First-principles data

compound  symmetry  system  observed  functional  remark  IP [eV]
GeSb2Se4  R3m  sheet, 1 layer  -  hybrid DFT (HSE06)  doubtful  5.81
ZrSiC2  P63mc  (10-10) surface, 5.7 Å film  -  DFT-PBEsol  -  3.03
SnPtSe3S  -  sheet  -  DFT (r2SCAN)  doubtful  5.84
ordered Sn0.5Ge0.5S0.5Se0.5  R3m  (11-20) face, thickness t = 6.0 Å  -  DFT-PBEsol  -  4.44
BeCd4Se2Te3  Cm  (010) face, thickness t = 6.5 Å  -  HSE06@PBE  -  5.96
ScInO3  R-3  (0001) surface, 19.1 Å film  -  HSEsol  -  7.25
In3P2As  I-4m2  (100) face, thickness t = 6.4 Å  -  DFT-PBE  -  5.07
ordered HgSe0.8Te0.2  I-4m2  (100) face, thickness t = 8.8 Å  -  LAK  -  5.33
InBP2  R3m  (11-20) face, thickness t = 5.5 Å  -  DFT-PBE  -  4.21
InGaAlP3  P3m1  (11-20) face, thickness t = 8.0 Å  -  DFT-PBE  -  5.47
gallium monoselenide (GaSe)  -  sheet  -  DFT-PBEsol  -  5.84
Ga2Al2Sb3As  R3m  (11-20) surface, 10.8 Å film  -  rev-vdW-DF2  -  4.78
rutile (titanium(IV) oxide)  -  (100) face, thickness t = 9.3 Å  TiO2 (P42/mnm): ionisation energy = 7.36 eV (single crystal, (001) face, photoelectron spectroscopy)  DFT-PBE  -  7.68
indium monoantimonide (InSb)  -  (110) film, t ≈ 12 Å, outermost Sb atoms replaced with P  -  DFT-PBEsol  -  4.77
gallium sesquiselenide (Ga2Se3)  -  (010) film, roughly 12 angstroms thick  -  DFT-PBEsol  -  5.40
scheelite-type lead molybdenum oxide  -  (001) face, thickness t = 15.4 Å  -  rev-vdW-DF2  -  7.46
rock-salt silver monochloride  Fm-3m  (001) face, thickness t = 11.2 Å  AgCl (Fm-3m): ionisation energy = 6 eV (photoemission threshold)  PBE0@PBE  -  7.21
diindium trioxide (In2O3)  -  (0001) film, t ≈ 10 Å, outermost In atoms replaced with Y  -  RPBE  -  3.54
ordered Si0.5Ge0.5C  P-4m2  (100) face, 11.0 Å thick hydrogen-passivated film  -  DFT (LDA)  -  4.82
perovskite yttrium orthochromite  -  (100) face, thickness t = 5.5 Å  -  DFT-PBEsol  not the ground state  3.80
Sr2OS  R-3m  (11-20) face, thickness t = 7.9 Å  -  DFT (LDA)  -  3.81
SnPtS4  P2/m  sheet, layer count 2  -  DFT (LDA)  -  6.27
BiNbS2Se2  Pm  sheet, layer count 3  -  DFT (LDA)  doubtful  5.61
ScInGa2O6  P-3m1  (10-10) face, thickness t = 8.6 Å  -  DFT-PBEsol  -  6.38